ordered PbS0.5Se0.5 in P4/nmm, No. 129, [100]–[001] shear strain: +1.5% / rVV10 / energy relative to the unstrained cell 0.365 meV/atom / shear stress 0.266 GPa
W4Se5Te3 in P3m1, -1.5% uniaxial strain along [1-100] / PBE+D3(BJ) / energy relative to the unstrained cell 2.727 meV/atom / uniaxial stress, positive in tension -2.700 GPa
AuTe2I in Pmma, No. 51, biaxially strained by +2.4% in the (001) plane / SCAN / energy relative to the unstrained cell 7.779 meV/atom / mean in-plane stress, positive in tension 1.658 GPa
ordered Cd0.5Hg0.5O in P4/mmm, No. 123, uniaxial [100] strain of +1.5% / DFT (LDA) / density of states within about 0.2 eV of the Fermi level 0.162 states/eV per atom / mean Fermi velocity 3.674 10⁵ m/s
ordered Ga0.25Al0.75N in P-4m2, No. 115, biaxially strained by -2.4% in the (110) plane / DFT (r2SCAN) / calculated band gap 3.68 eV [observed: Ga0.25Al0.75N (alloy, wurtzite, P63mc): band gap = 5.25 eV (film, 300 K, deep-UV photoluminescence)]
ordered Ge0.5Sn0.5S0.5Te0.5 in P4/mmm, No. 123 / MACE-MPA-0 (machine-learned potential) (remark: without LO-TO splitting) / top optical phonon 141 cm⁻¹
cubic CsO4Cl in F-43m, +3.6% biaxial strain in the (111) plane, other dimensions held / DFT (PBE) (remark: without LO-TO splitting) / top optical phonon 1015 cm⁻¹
ZrTi3O8 in Cm, +2% uniaxial strain along [100] / PW91 / volume 12.5 Å³ per atom
Sn2WCrS8, two-dimensional (2D) nanosheet, isotropic in-plane strain of +4.5% / optB86b-vdW / net moment 0.09 μB per atom
K2SrNiN6O12 in Fm-3 / DFT (PBEsol) / net moment 0.09 μB per atom
Mg2AsI in R3m, No. 160, same cell size and shape as Mg2AsBr / DFT (LDA) / calculated smallest direct gap 0.857 eV
In6Se5S, two-dimensional (2D) nanosheet, uniaxial ε = +2% along the shortest lattice translation / r2SCAN+D3(BJ) / electron affinity 4.34 eV
SiCO4 in Cc / RPBE / calculated smallest direct gap 6.747 eV
Al2GaN3 in P3m1, No. 156 / DFT (PBEsol) (remark: without LO-TO splitting) / top optical phonon 823 cm⁻¹
Cd2MgS3 in P3m1, No. 156, biaxially strained by +1.2% in the (0001) plane / GLLB-SC / calculated smallest direct gap 3.094 eV
CrFeBr4 in Cm, No. 8 / vdW-DF2 / density of states within about 0.2 eV of the Fermi level 0.639 states/eV per atom / spin polarisation near the Fermi level -53.29 % / largest spin moment on one atom 3.949 μB
Re3N2S3 in P-62m, No. 189 / DFT (PBEsol) / density 11.38 g/cm³ / mean distance to the nearest neighbour 2.238 Å / lattice constant a 6.565 Å / lattice constant c 2.669 Å / mean distance from the N site to its 14 nearest neighbours 2.632 Å
anti-La2O3-type Mg3Sb2 / PET-OMat-S (machine-learned potential) / elastic constant C44 13.94 GPa / Poisson's ratio (Hill average) 0.346 / longitudinal speed of sound in a polycrystal 3.939 km/s / transverse speed of sound in a polycrystal 1.913 km/s / elastic Debye temperature 214.5 K [observed: longitudinal speed of sound = 3.794 km/s (polycrystal, resonant ultrasound spectroscopy), transverse speed of sound = 1.984 km/s (polycrystal, resonant ultrasound spectroscopy), Debye temperature = 241 K (single crystal, calorimetric, T^3 term of low-temperature heat capacity)]
Cd6Se5Te in R3, No. 146, uniaxial [0001] strain of +1% / PBE0@PBE / calculated smallest direct gap 2.073 eV
Ti2SiGeN4O2 in P1, -1% biaxial strain in the (001) plane / DFT (PBEsol) / mean electron mass 2.90 electron masses
Al7CCl12 in R-3 / PBE+D3(BJ) (remark: doubtful: it includes the strain energy of another functional's geometry) / energy of formation -0.96 eV per atom
Pt6PbSb in P4/mmm, No. 123 / MACE-MPA-0 (machine-learned potential) / elastic constant C44 26.50 GPa
LiPd2Cd in Fm-3m / DFT (r2SCAN) / density of states within about 0.2 eV of the Fermi level 0.183 states/eV per atom / mean Fermi velocity 10.56 10⁵ m/s
NaMgP in P63mc, No. 186 / DFT (LDA) (remark: doubtful) / static permittivity 11.1
ordered Ge0.75Si0.25O2 in C2, No. 5 / DFT (PBEsol) / calculated smallest direct gap 3.592 eV
Pb3HfTi2O9 in Cmmm, No. 65 / MACE-MPA-0 (machine-learned potential) / lowest optical phonon at the zone centre (negative if imaginary) -180.1 cm⁻¹
Mg2CdO3 in Immm, No. 71 / DFT (PBE) / density 5.233 g/cm³ / mean distance to the nearest neighbour 2.136 Å / lattice constant a 3.119 Å / lattice constant b 4.487 Å / lattice constant c 9.479 Å / mean distance from the Cd site to its 6 nearest neighbours 2.314 Å
DyNbS4 in I-4m2, No. 119, under 1 GPa / DFT (PBEsol) / change in volume -2.047 %
WTiO4 in Cmmm, No. 65, biaxially strained by -1% in the (010) plane / DFT (PBE) / volume 10.9 Å³ per atom
CuPt-ordered In2AsSb in R3m, +0.8% biaxial strain in the (11-20) plane / DFT (PBEsol) / lattice constant a 4.481 Å / lattice constant c 22.06 Å / density 5.577 g/cm³ / mean distance to the nearest neighbour 2.695 Å / shortest distance from As to its first shell of neighbours 2.648 Å / longest distance from As to its first shell of neighbours 2.712 Å
LiF in Fm-3m, at 2.5 GPa / rSCAN / volume 7.6 Å³ per atom [observed: LiF (Fm-3m) at ambient pressure: volume = 8.17 Å³/atom (diffraction)]
CoTi in Pm-3m, No. 221, same cell size and shape as CoFe / WC+SOC / mean Fermi velocity 3.539 10⁵ m/s